formula, symmetry, system, method, result, measured
Pt4GeSi3, "Pm, #6", -, PBE, density of states within about 0.2 eV of the Fermi energy 0.252 states/eV per atom, -
AgNCO, "R3m, #160", -, LDA, electron effective mass m* 0.71 m0, -
Li2AsPS6, "Cm, #8", -, PBE, mean atomic volume 22 Å3/atom, -
antiperovskite Ca3SnO, Pm-3m, -, r2SCAN+D3(BJ), mean atomic volume 22 Å3/atom, volume 22.59 Å³/atom (diffraction)
MgCd2S2Se, "P3m1, #156", -, PBE, formation energy from the elements -0.9 eV atom⁻¹, -
YInB2N4, "Cm, #8", -, r2SCAN, electron effective mass m* 0.46 m0, -
α-PbF2, "Pnma, #62", "biaxial ε_∥ = +1.2%, (001) plane", vdW-DF-cx, "harmonic mean of the directional hole effective masses 1.681 m0; E(ε) − E(0) 1.264 meV per atom; average in-plane normal stress (+ tensile, − compressive) 1.028 GPa", -
Ti4Si3Ge, P2/m, -, PBEsol, density of states within about 0.2 eV of the Fermi energy 0.538 states/eV per atom, -